Calculated properties

Formula  Space group  Case  measured  Functional  Remark  Result
cobalt nickel cadmium nitride Co3Ni3Cd2N2  #47  +4.5% uniaxial strain along [100]  -  r2SCAN meta-GGA  -  magnetic moment 0.50 μB per atom
hafnium zirconium tantalum selenide HfZr2TaSe8  #10  -  -  r2SCAN meta-GGA  -  density of states within about 0.4 eV of the Fermi level 0.245 states/eV per atom
Sb2Se2Te  -  sheet, +3% biaxial strain in its plane  -  PET-OMAD-S (machine-learned potential)  -  lowest optical phonon at the zone centre (negative if imaginary) 44.23 cm⁻¹
SrPbZr2O6  P4/mmm  -  -  GGA-PBEsol  -  calculated smallest direct gap 2.987 eV
rock-salt RbF  -  -  band gap 10.3 eV (rock salt, mostly low-temperature values)  HSE06+D4  -  calculated band gap 7.44 eV
ordered Mg0.5Cd0.5In2O4  #216  -  -  rSCAN  -  electron effective mass 0.22 electron masses
potassium bismuth titanium oxide KBiTi2O6  #225  on the lattice of KBiZr2O6  unstrained K0.5Bi0.5TiO3 (alloy, P4mm): optical gap 3.01 eV (ceramic, direct, UV-visible)  GGA-PBE  -  calculated smallest direct gap 1.041 eV
Al1 B1 N2  #25  at 3 GPa  -  GLLB-SC  doubtful  hole mass (harmonic mean over directions) 1.058 m_e
Sn9Si7  Cm  +3.6% biaxial strain in the (001) plane, other dimensions held  -  DFT-LDA  -  energy relative to the unstrained cell 28.08 meV/atom; mean in-plane stress, positive in tension 4.324 GPa
Co-Ni-Cu compound Co2Ni2Cu  #160  -  -  GGA-PBE  doubtful: it includes the strain energy of another functional's geometry  formation energy 0.09 eV per atom
O2 Si1  #182  -1.2% biaxial strain in the (0001) plane  unstrained O2 Si1 (hexagonal quartz-like): density 2.65 g/cm³; unstrained O2 Si1 (β-tridymite (intermediate), P6322): a = 5.01 Å  GGA-PBE  -  lattice constant a 5.050 Å; lattice constant c 8.652 Å; density 2.089 g/cm³; mean distance to the nearest neighbour 1.620 Å; shortest distance from O to its first shell of neighbours 1.615 Å; longest distance from O to its first shell of neighbours 1.624 Å
copper chromium sulfide CuCrS2  #166  -  CuCrS2 (R3m): volume 16.35 Å³/atom (300 K, diffraction)  GGA-PBEsol  -  volume 17.6 Å³ per atom
yttrium aluminum oxide YAlO3  #221  on the lattice of LaAlO3  -  r2SCAN meta-GGA  without LO-TO splitting  highest zone-center phonon 674 cm⁻¹
LiInSeTe  I212121  -0.75% biaxial strain in the (001) plane  -  GGA-PBE  -  lattice constant a 6.141 Å; lattice constant b 6.330 Å; lattice constant c 12.41 Å; density 4.521 g/cm³; mean distance to the nearest neighbour 2.645 Å; shortest distance from Li to its first shell of neighbours 2.580 Å
Au-Ag-In compound AuAgIn3  #5  -  -  r2SCAN meta-GGA  -  density of states within about 0.2 eV of the Fermi level 0.377 states/eV per atom
chalcopyrite AgGaTe2  -  -  melting point 717 °C, or 990 K  r2SCAN meta-GGA  -  melting point 927.0 K
tungsten molybdenum oxide W2MoO9  #65  -  -  TPSS  doubtful: the gap is so narrow that the bands may be inverted  electron effective mass 0.22 electron masses
Ca2ZrTiO6  Amm2  -  -  GGA-PBE  -  density 3.763 g/cm³; mean distance to the nearest neighbour 2.004 Å; lattice constant a 3.869 Å; lattice constant b 7.765 Å; lattice constant c 9.260 Å; mean distance from the Ca site to its 12 nearest neighbours 2.861 Å
Cd3 Co1 S2 Se2  #38  spins alternating (001) planes  -  GGA-PBE  -  lattice constant a 4.176 Å; lattice constant b 8.328 Å; lattice constant c 11.81 Å; density 4.997 g/cm³; mean distance to the nearest neighbour 2.473 Å
ordered Ge0.3Si0.7  #119  -  -  optB88-vdW  doubtful: it includes the strain energy of another functional's geometry  formation energy 0.02 eV per atom
vanadium antimonide V3Sb7  #229  -  -  SevenNet-0 (machine-learned potential)  -  bulk modulus 71 GPa
ordered SnS0.5Se0.5  -  two-dimensional (2D) nanosheet  -  DFT-LDA  doubtful  ionization energy 4.49 eV
Bi1 Li2 S4 Sb1  #51  -  -  PBE+D3(BJ)  -  calculated band gap 0.00 eV
strontium hafnium niobium oxide Sr2HfNbO6  #123  -  -  GGA-PBE  -  elastic constant C33 319.8 GPa; elastic constant C44 64.64 GPa
In4AlSb5  Cm  -  -  PET-OMAD-S (machine-learned potential)  -  bulk modulus 41 GPa
Y4MgZnS8  F-43m  at 0.5 GPa  -  GGA-PBE  -  volume 24.2 Å³ per atom
Ge3Si5  Amm2  -  -  PBE0  -  calculated band gap 1.67 eV
tin cadmium oxide SnCdO2  #99  at 6 GPa  -  PBE+D3(BJ)  -  lattice constant a 3.922 Å; lattice constant c 3.855 Å; density 7.370 g/cm³; mean distance to the nearest neighbour 2.199 Å; shortest distance from O to its first shell of neighbours 2.183 Å; longest distance from O to its first shell of neighbours 2.245 Å
Sn2PF  Pmn21  -  -  rev-vdW-DF2  -  volume 24.0 Å³ per atom
OsSnO  Pmn21  -  -  GGA-PBEsol  -  calculated smallest direct gap 0.231 eV
yttrium scandium aluminum nitride YScAl4N6  #8  +1.5% biaxial strain in the (001) plane  -  PET-MAD-S 1.6 (machine-learned potential)  -  volume 10.1 Å³ per atom
Ba2SnTiO6  P4/mmm  -  -  GGA-PBEsol  -  density 6.713 g/cm³; mean distance to the nearest neighbour 2.160 Å; lattice constant a 4.056 Å; lattice constant c 8.076 Å; mean distance from the Ba site to its first shell of neighbours 2.856 Å